Calculated properties

HfSiC2 (#115), biaxially strained by +1.5% in the (001) plane by DFT (PBEsol) -> shear modulus (Hill average) 45.64 GPa, Young's modulus (Hill average) 125.4 GPa, elastic constant C11 297.7 GPa, elastic constant C12 67.73 GPa, elastic constant C13 127.5 GPa, elastic constant C33 245.5 GPa
altaite (PbTe) by DFT (PBEsol) -> shear modulus (Hill average) 27.31 GPa, Young's modulus (Hill average) 68.16 GPa, Poisson's ratio (Hill average) 0.248, longitudinal speed of sound in a polycrystal 3.129 km/s, transverse speed of sound in a polycrystal 1.812 km/s; vs observed: shear modulus 22.6 GPa, Young's modulus 58 GPa, Poisson's ratio 0.256 (isotropic average of measured elastic constants), longitudinal speed of sound 2910 m/s, or 2.91 km/s (rock-salt, ultrasonic), transverse speed of sound 1610 m/s (rock-salt, ultrasonic)
HgZnSe2 (#156) by PET-OMAD-S (machine-learned potential) -> shear modulus (Hill average) 19.10 GPa, Young's modulus (Hill average) 51.34 GPa, elastic constant C11 77.57 GPa, elastic constant C12 43.52 GPa, elastic constant C13 38.40 GPa, elastic constant C33 101.1 GPa
rock salt AgBr by DFT (PBEsol) -> shear modulus (Hill average) 10.53 GPa, Young's modulus (Hill average) 29.60 GPa, elastic constant C11 77.88 GPa, elastic constant C12 39.57 GPa, elastic constant C44 6.89 GPa, Poisson's ratio (Hill average) 0.406; vs observed: shear modulus 8.7 GPa (isotropic-solid value), Young's modulus 25.3 GPa, C11 56.3 GPa (rock-salt, single crystal, 300 K), C12 33 GPa (single crystal, 293 K, ultrasonic), C44 7.2 GPa (300 K), Poisson's ratio 0.399 (rock salt, single crystal, 300 K, Hill average of measured single-crystal constants, ultrasonic pulse)